First-principles data

According to rVV10, Cs2Ba3(P2O7)2 [P212121] has a unit-cell parameter a of 9.058 Å, a cell length b of 9.611 Å and a unit-cell edge length c of 18.824 Å. When it is measured, a = 9.017, b = 9.606, c = 18.689 Å (296 K, diffraction, on the paper's own axes). At the HSEsol level, TiOBr [Pmmn] shows a unit-cell parameter a of 3.468 Å, a cell length b of 3.751 Å and a unit-cell edge length c of 8.827 Å. When it is measured, a = 3.487, b = 3.787, c = 8.529 Å (diffraction, on the paper's own axes). At the B3LYP level, the potassium molybdenum oxide K2Mo3O10 [C2/c] shows a unit-cell parameter a of 14.357 Å, a cell length b of 8.684 Å, a unit-cell edge length c of 8.691 Å and a β angle of 98.25 degrees. According to RPBE, LuCd4O(BO3)3 [Cm] has a unit-cell parameter a of 8.110 Å, a cell length b of 16.128 Å, a unit-cell edge length c of 3.536 Å and a β angle of 100.47 degrees. At the revPBE+D3 level, skutterudite CeOs4P12 shows a unit-cell parameter a of 7.992 Å. Experiment gives CeOs4P12 (Im-3) a = 8.063 Å (filled skutterudite, LaFe4P12 type). At the revTPSS level, the cerium boride CeB4 [P4/mbm] shows a unit-cell parameter a of 7.138 Å and a unit-cell edge length c of 4.044 Å. Experimentally, CeB4 (P4/mbm) has a = 7.21, c = 4.09 Å (D1e). At the BLYP level, Tl2CeP2S7 [P21/c] (remark: it relaxed far from the starting structure) shows a unit-cell parameter a of 10.254 Å, a cell length b of 6.941 Å, a unit-cell edge length c of 23.463 Å and a β angle of 111.84 degrees. At the LDA level, Y5Pb3 [P63/mcm] shows a unit-cell parameter a of 8.863 Å and a unit-cell edge length c of 6.476 Å. According to HSE06+D3, the europium gallium selenide EuGa2Se4 [Fddd] has a unit-cell parameter a of 12.624 Å, a cell length b of 21.049 Å and a unit-cell edge length c of 21.228 Å. Measurements on it find a = 12.736, b = 21.336, c = 21.579 Å (diffraction, on the paper's own axes). According to LDA, Pt5Se4 [P21/c] has a unit-cell parameter a of 6.530 Å, a cell length b of 4.594 Å, a unit-cell edge length c of 11.019 Å and a β angle of 101.38 degrees. When it is measured, a = 6.584, b = 4.602, c = 11.1 Å (single crystal, X-ray diffraction, on the paper's own axes). At the vdW-DF-cx level, Pb4V2O4(Se2O5)(SeO3)4 [Fdd2] shows a unit-cell parameter a of 12.269 Å, a cell length b of 24.658 Å and a unit-cell edge length c of 12.941 Å. Experimentally, it has a = 12.215, b = 25.029 Å (single crystal, 296 K, single-crystal X-ray diffraction, on the paper's own axes). At the HSEsol level, Sb2O5 [C2/c] shows a unit-cell parameter a of 12.581 Å, a cell length b of 4.755 Å, a unit-cell edge length c of 5.403 Å and a β angle of 103.82 degrees. Measurements on Sb2O5 (C2/c) find a = 12.65, b = 4.78, c = 5.42 Å (powder, X-ray diffraction, on the paper's own axes). At the LDA level, the silver gallium telluride AgGaTe2 [I-42d] shows a unit-cell parameter a of 6.193 Å and a unit-cell edge length c of 12.027 Å. Experimentally, it has a = 6.301, c = 11.96 Å (chalcopyrite, 298 K). At the revPBE level, the sodium boride NaB15 [Imma] shows a unit-cell parameter a of 5.876 Å, a cell length b of 10.349 Å and a unit-cell edge length c of 8.462 Å. In experiments on it, a = 5.847, b = 10.298, c = 8.415 Å (diffraction, on the paper's own axes). At the r2SCAN level, antifluorite Rb2S [Fm-3m] shows a unit-cell parameter a of 7.792 Å. Measurements on it find a = 7.65 Å. At the PBEsol level, La2O2Te [I4/mmm] shows a unit-cell parameter a of 4.082 Å and a unit-cell edge length c of 12.963 Å. In the lab, La2O2Te (I4/mmm) shows a = 4.123, c = 13.096 Å (diffraction).